{"compound": "MgSnO3", "space_group": "R3m", "system": "-2% biaxial strain in the (0001) plane", "method": "HSE06 hybrid DFT", "calculated band gap [eV]": 1.26, "measured": "MgSnO3 (phase not stated): optical gap 3.38 eV (film, direct allowed, spray-deposited from 1:1 Mg:Sn solution, annealed at 500 C, Tauc plot)"}
{"compound": "orthorhombic AlB3N3P", "space_group": "Imm2", "method": "HSE06@PBE", "calculated band gap [eV]": 1.92}
{"compound": "Sc2GaAl2Sb5", "space_group": "Imm2", "method": "DFT-LDA", "calculated band gap [eV]": 0.72}
{"compound": "C14 TiMn2", "system": "-1.2% (0001) biaxial strain", "method": "DFT (PBEsol)", "calculated band gap [eV]": 0.00}
{"compound": "tetragonal Al3PAs2", "space_group": "I-4m2", "system": "at the lattice parameters of Ga3PAs2", "method": "HSE06 hybrid DFT", "calculated band gap [eV]": 2.07}
{"compound": "Sn4S5Se3", "system": "sheet", "method": "optB86b-vdW", "calculated band gap [eV]": 1.04}
{"compound": "tetragonal BaPbHf2O6", "space_group": "P4/mmm", "method": "HSE06 hybrid DFT", "calculated band gap [eV]": 4.71}
{"compound": "rhombohedral ordered GaAs0.2Sb0.8", "space_group": "R3m", "method": "DFT (PBE)", "calculated band gap [eV]": 0.00, "measured": "GaAs0.2Sb0.8 (alloy, F-43m): band gap 0.68 eV (polycrystal, 300 K, optical)"}
{"compound": "AlI3 (aluminium triiodide)", "system": "two-dimensional structure, +3% equibiaxial in-plane strain", "method": "r2SCAN meta-GGA", "calculated band gap [eV]": 2.99}
{"compound": "trigonal CoNiSn", "space_group": "P3m1", "method": "DFT-LDA", "calculated band gap [eV]": 0.00}
{"compound": "orthorhombic ordered Hf0.375Ti0.625N", "space_group": "Pmmm", "method": "LDA (VWN)", "calculated band gap [eV]": 0.00}
{"compound": "trigonal Ga5AlN6", "space_group": "P31m", "system": "[11-20] axis strained by +2%, remaining dimensions unchanged", "method": "DFT (PBE)", "calculated band gap [eV]": 1.92}
{"compound": "orthorhombic TiTaNbN3", "space_group": "Imm2", "system": "uniaxial strain ∥ [010]: +1%", "method": "DFT (PBE)", "calculated band gap [eV]": 0.00}
{"compound": "CuGaBr4", "system": "two-dimensional structure", "method": "DFT (PBEsol)", "calculated band gap [eV]": 0.45}
{"compound": "rock-salt zinc monoxide", "space_group": "Fm-3m", "system": "under biaxial strain of +1.6% in the (001) plane, other dimensions fixed", "method": "HSE06@PBE", "calculated band gap [eV]": 2.48, "measured": "unstrained ZnO (P63mc): band gap 3.2 eV (bulk)"}
{"compound": "tetragonal TiV4Si3", "space_group": "I4/mcm", "system": "+1.2% (001) biaxial strain", "method": "DFT-LDA", "calculated band gap [eV]": 0.00}
{"compound": "trigonal Ag2CeAs2", "space_group": "P-3m1", "method": "DFT (PBE)", "calculated band gap [eV]": 0.39}
{"compound": "4H-carborundum", "system": "-1.6% (0001) biaxial strain", "method": "PBE0", "calculated band gap [eV]": 3.98, "measured": "unstrained SiC (4H, P63mc): band gap 3.26 eV (300 K)"}
{"compound": "monoclinic Mn2TiMoO7", "space_group": "Cm", "method": "DFT (PBEsol)", "calculated band gap [eV]": 0.34}
{"compound": "spinel CdGa2O4", "space_group": "Fd-3m", "system": "-1% biaxial strain in the (001) plane", "method": "HSE06@PBE", "calculated band gap [eV]": 3.29, "measured": "unstrained CdGa2O4 (Fd-3m): band gap 3.5 eV (powder, diffuse reflectance)"}
{"compound": "rhombohedral ordered Sn0.8Ge0.2Se0.2Te0.8", "space_group": "R3m", "system": "at a pressure of 3 GPa", "method": "HSE06 hybrid DFT", "remark": "doubtful: the step to a band edge, which was taken from another method's bands, may not hold here", "calculated band gap [eV]": 0.27}
{"compound": "monoclinic ordered TaW0.5Mo0.5S4", "space_group": "Cm", "system": "+1.6% (001) biaxial strain", "method": "r2SCAN+D3(BJ)", "calculated band gap [eV]": 0.00}
{"compound": "Zr4CoAg", "space_group": "I422", "method": "DFT (PBE)", "calculated band gap [eV]": 0.00}
{"compound": "orthorhombic ordered W0.5Mo0.5", "space_group": "Ama2", "system": "under biaxial strain of +1.6% in the (010) plane, other dimensions fixed", "method": "optB88-vdW", "calculated band gap [eV]": 0.00}
{"compound": "orthorhombic ordered Sn0.5Ge0.5S0.5Se0.5", "space_group": "Pmc21", "system": "uniaxial strain ∥ [001]: +1.5%", "method": "DFT-LDA", "calculated band gap [eV]": 0.48}
{"compound": "orthorhombic Cu3Al", "space_group": "Pmmn", "method": "DFT-LDA", "calculated band gap [eV]": 0.00}
{"compound": "Ba2ZnMoO6", "space_group": "Fm-3m", "system": "at 8 GPa", "method": "optB88-vdW", "calculated band gap [eV]": 2.24}
{"compound": "monoclinic Li2H2OS", "space_group": "Pm", "method": "DFT-LDA", "calculated band gap [eV]": 3.09}
{"compound": "tetragonal CrTiCN", "space_group": "P4/mmm", "system": "uniaxial strain ∥ [100]: -3%", "method": "DFT (PBEsol)", "remark": "not the ground state", "calculated band gap [eV]": 0.00}
{"compound": "Pb2HfTiO6", "space_group": "P4mm", "system": "+1% biaxial strain in the (001) plane", "method": "DFT (PBEsol)", "calculated band gap [eV]": 2.43}
{"compound": "hexagonal NiSc2SnO6", "space_group": "P-6m2", "method": "DFT (PBE)", "calculated band gap [eV]": 0.00}
{"compound": "tetragonal TlInClBr", "space_group": "P4mm", "system": "uniaxial strain ∥ [001]: -1%", "method": "DFT (PBE)", "calculated band gap [eV]": 1.66}